Calculated properties

tetragonal AlPS₄ (P4̄2c), (001) biaxial strain, ε = +1.6%; PBE+D3(BJ); cell volume per atom 24 Å³/atom [experiment: unstrained AlPS4 (P222): volume 23.99 Å³/atom (diffraction)]
monoclinic Pb₄SSe₂Te (C2/m); LDA (VWN) (remark: doubtful); harmonic mean of the directional hole effective masses 0.108 m_0
trigonal Se (P3₁21); DFT (LDA); calculated direct band gap 0.237 eV [experiment: Se (β, P21/c): band gap 1.74 eV]
hexagonal NbMoTe₄ (P6̄m2), (0001) biaxial strain, ε = +1.2%; rev-vdW-DF2; strain perpendicular to the (0001) plane -0.713 %
trigonal SnTiSe₂Te₂ (P3m1); rev-vdW-DF2; cell volume per atom 27 Å³/atom
orthorhombic Mo₂PtAg (Pmm2); EAM (force field) (remark: without LO-TO splitting); ω_max(Γ) 198 cm-1
monoclinic Pb₂TeO₅ (C2/c); DFT-PBEsol; average electron effective mass 0.48 m_0
monoclinic AuB₃O₆ (C2); DFT-PBEsol; electronic density of states near the Fermi level (within about 0.2 eV) 0.161 states/eV per atom
rhombohedral ZnSiN₂ (R3m); RPBE; calculated electronic band gap 0.5 eV
ZrPCl (P3m1), +2.4% biaxial strain in the (0001) plane, other dimensions held; DFT (LDA); elastic strain energy 10.23 meV/atom; avg. in-plane stress (+ = tension) 2.953 GPa
rhombohedral ordered In₀.₂Ga₀.₈N (R3m), under biaxial strain of +3% in the (0001) plane, other dimensions fixed; DFT-PBEsol; calculated direct band gap 0.474 eV [experiment: In0.2Ga0.8N (alloy, P63mc): band gap 2.4 eV (film, 298 K, n-type, corrected for Fermi energy using interpolated electron mass, resonant Raman scattering)]
L12 Ni₃Ge; DFT-PBEsol; average vF 1.632 10⁵ m/s
orthorhombic BaZrGe₂ (Pmn2₁), uniaxial strain ∥ [010]: +1%; DFT (LDA); a-axis lattice constant 3.865 angstrom; length of lattice vector b 8.752 angstrom; cell length c 5.482 angstrom; mass density 6.695 g cm⁻³; average nearest-neighbour interatomic distance 2.761 angstrom; shortest Ge nearest-neighbour distance 2.593 angstrom
monoclinic Mg₅In₂ (C2/m), under biaxial strain of +3% in the (100) plane, other dimensions fixed; DFT-PBEsol; average nearest-neighbour interatomic distance 3.005 angstrom; shortest Mg nearest-neighbour distance 2.985 angstrom; maximum first-shell bond length around magnesium 3.882 angstrom
tetragonal TmNi₁₀Si₂ (P4/nmm); DFT-PBE; a-axis lattice constant 8.135 angstrom; cell length c 4.656 angstrom [experiment: a = 8.168, c = 4.654 Å (diffraction)]
monoclinic Mg₂CdZnO₄ (Pm), (001) biaxial strain, ε = +0.8%; DFT-PBEsol (remark: doubtful); low-frequency dielectric constant 8